MgO (Fm-3m), neutral Li interstitial, 54-atom cell, O-rich | revTPSS (remark: doubtful: it includes the strain energy of another functional's geometry) | E_f 5.99 eV
cadmium telluride, (110)-oriented slab, ≈12-Å-thick layer | PBE | lattice parameter a 4.681 Å | unit-cell parameter b 6.619 Å | ⟨dNN⟩ 2.826 Å | thickness d from the bottommost to the topmost atom 9.780 Å
MgSnAs2, (11-20)-oriented slab, thickness t ≈ 9 Å (ordered-cell indices), Sb substitution at the outermost As sites | PBE | ⟨dNN⟩ 2.617 Å | thickness d from the bottommost to the topmost atom 8.021 Å | dNN between a substituted site and the rest of the film 2.711 Å
delta-AuSn (P63/mmc), neutral Sn-on-Au antisite, 32-atom cell, Sn-rich | PET-OMat-S (machine-learned potential) | E_f 0.63 eV
monoclinic Ni2AuAg(010) (C2/m), thickness t = 4.2 Å | PET-OMat-S (machine-learned potential) | surface energy σ 1.28 J m-2
orthorhombic lead diiodide (Cmce), free-standing 2D crystal, layer count 4 | rSCAN | effective mass of electrons 0.26 m0
tetragonal Ba2NbTiO6 (P4/mmm), neutral O-site vacancy (next to 2 Nb), 30-atom cell, chemical potentials of the pure elements | PBEsol | E_f 6.55 eV
trigonal Au2Cu(0001) (P-3m1), thickness t = 13.3 Å | WC | calculated energy gap 0.00 eV
trigonal In2GaSbAs2(11-20) (P3m1), thickness t = 8.8 Å | PBE | surface energy σ 0.44 J m-2
R8 germanium, Mn at a substitutional site (site 1 of 2), 2.5% Mn-doped, under +2.4% (0001) epitaxial strain | PBE | lattice parameter a 10.26 Å | lattice parameter c 5.817 Å | ⟨d⟩ from the doped site to its 4 NNs 2.566 Å | ΔV_atom/V_atom -1.182 %
trigonal bismuth iodide (P-31m) | PET-MAD-S 1.6+D3(BJ) (machine-learned potential) | formation energy per atom -0.80 eV per atom [measured: BiI3 (R-3): formation enthalpy -150 kJ/mol (at 298 K)]
rhombohedral MgCd2Zn3O6 (R3), Cd-site Cu (site 2 of 2), 1 out of 4 | PBEsol | net μ_spin per cell 1.013 Bohr magnetons | maximum site-projected spin moment 0.575 Bohr magnetons
TaNbO5 (P21/m), (010) surface, 9.6 Å film | PBEsol | ionization potential (IP) 6.19 eV
monoclinic MgCoO2 (Pc), neutral Mg interstitial, 32-atom cell, chemical potentials of the pure elements | r2SCAN (remark: doubtful: it includes the strain energy of another functional's geometry) | E_f 0.73 eV
hexagonal Hf5Ge3 (P63/mcm), Ge-site Al, 16.7% Al doping | optB88-vdW | mean density of states in a window of roughly ±0.4 eV centred on EF 0.529 states/eV per atom
trigonal ordered Sc0.5In0.25Al0.25N(11-20) (P3m1), thickness t = 5.2 Å | PBE | ionization potential (IP) 4.41 eV
rhombohedral ordered TiTa0.5Nb0.5C2 (R3m), neutral Ti-on-Nb antisite, supercell of 32 atoms | PBEsol | mean density of states in a window of roughly ±0.4 eV centred on EF 0.287 states/eV per atom
hexagonal TiMo3N4 (P63/mmc), neutral Ti-site vacancy, 32-atom cell, chemical potentials of the pure elements | PET-OMat-S (machine-learned potential) | E_f 4.21 eV
tetragonal Pb3STe2 (I4/mmm), neutral Pb-site vacancy (next to 1 S and 5 Te), 30-atom cell, chemical potentials of the pure elements | r2SCAN (remark: doubtful: it includes the strain energy of another functional's geometry) | E_f 1.73 eV
titania-II(100), thickness t = 9.2 Å | LDA | surface energy σ 1.68 J m-2 [measured: TiO2 (rutile, P42/mnm): mean surface energy 2.2 J/m² (surface enthalpy)]
tetragonal In3P2As (I-4m2) | PBEsol | lattice parameter a 4.210 Å | lattice parameter c 17.81 Å
trigonal Au3CuSn4 (P-3m1) | PBE | lattice parameter a 4.365 Å | lattice parameter c 10.99 Å
monoclinic ordered In0.5Ga0.5Se (Cm), free-standing 2D crystal, 1 layer thick | LDA (remark: doubtful) | CBM depth below vacuum 3.99 eV
trigonal ordered ZnS0.75Se0.25(11-20) (P3m1), thickness t = 9.6 Å | revPBE | CBM depth below vacuum 3.38 eV